[DFT-r2SCAN] AlGaSc3N5 (space group I4mm): volume = 10.5 A^3/atom
[PET-OMAD-S+D3(BJ) (machine-learned potential)] Be2SSe (space group P-4m2), +2% (100) biaxial strain: volume = 15.5 A^3/atom
[PET-MAD-S 1.6 (machine-learned potential)] ZrCaSb2 (space group Cm): volume = 28.7 A^3/atom
[DFT-HSE06] RhPt2Mg3 (space group P4/mmm): volume = 15.1 A^3/atom
[GFN1-xTB (tight binding)] SnGe (space group R-3m), -1% (0001) biaxial strain: volume = 28.3 A^3/atom
[DFT-PBEsol] Pb4MgSe2Te3 (space group R3m): volume = 29.8 A^3/atom
[vdW-DF-cx] molybdenum monoarsenide (space group P-6m2): volume = 16.3 A^3/atom
[DFT-r2SCAN] LuLaSe3 (space group Pnma): volume = 27.5 A^3/atom
[OFR2] SiGe (space group P-6m2), +0.5% biaxial strain in the (0001) plane: volume = 21.2 A^3/atom
[DFT-PBEsol] RuRb2O2Cl4 (space group I4/mmm): volume = 25.4 A^3/atom
[DFT-PBEsol] TiPtSi (space group F-43m), +2% biaxial strain in the (110) plane: volume = 16.9 A^3/atom
[PET-OMat-S (machine-learned potential)] MoPt2 (space group Immm), +0.8% biaxial strain in the (100) plane: volume = 15.5 A^3/atom [measured: unstrained MoPt2 (Immm): volume 14.77 Å³/atom (diffraction)]
[DFT (LDA)] Mg2ZnBN3 (space group P63/mmc): volume = 11.9 A^3/atom
[DFT-PBEsol] Ti2VSiC4 (space group P3m1), uniaxial [11-20] strain of -1.5%: volume = 11.7 A^3/atom
[PET-OMat-S (machine-learned potential)] Sn3HfO8 (space group I-42m): volume = 11.8 A^3/atom
[DFT-HSE06] Pd7Ti (space group Fm-3m): volume = 14.8 A^3/atom
[DFT-PBEsol] BaSr2Pd6Sn3 (space group C2/m): volume = 23.9 A^3/atom
[DFT-HSE06] Ca2C3 (space group C2/m): volume = 14.6 A^3/atom
[DFT (LDA)] CuNiP2 (space group P-3m1): volume = 12.7 A^3/atom
[DFT-PBEsol] HfBaN2 (space group I-42d): volume = 18.6 A^3/atom
[BEEF-vdW] 4H-zinc sulfide, uniaxial [0001] strain of +0.5%: volume = 20.6 A^3/atom [measured: unstrained ZnS (4-layer polytype, P63mc): volume 19.81 Å³/atom (diffraction)]
[DFT-PBEsol] K4Se3S (space group P3m1): volume = 32.0 A^3/atom
[r2SCAN+D4] silver indium selenide (space group R-3m), -1.5% (11-20) biaxial strain: volume = 21.9 A^3/atom [measured: unstrained AgInSe2 (I-42d): volume 27.27 Å³/atom (diffraction)]
[DFT-PBEsol] PtAg5 (space group P2/m): volume = 16.3 A^3/atom
[DFT-r2SCAN] zinc blende cadmium selenide (space group F-43m), uniaxial [110] strain of -3%: volume = 28.6 A^3/atom [measured: unstrained CdSe (P63mc): volume 28.05 Å³/atom (diffraction)]
[WC] ZnZr3Ti2 (space group P4/mmm): volume = 19.1 A^3/atom
[DFT (LDA)] CaMg2P2 (space group P-3m1): volume = 20.5 A^3/atom
[r2SCAN+D3(BJ)-ATM] Si2CGe (space group P-4m2), under an applied pressure of 10 GPa: volume = 13.9 A^3/atom
[DFT-r2SCAN] Sr2LiNa3O4 (space group Cm), +2% (100) biaxial strain: volume = 14.8 A^3/atom
[DFT-r2SCAN] Mg3Hg2Te5 (space group R3m): volume = 34.5 A^3/atom
[DFT-PBEsol] ZnTiZr (space group P4/nmm): volume = 17.6 A^3/atom
[HISS] AgNb (space group P4/nmm): volume = 17.7 A^3/atom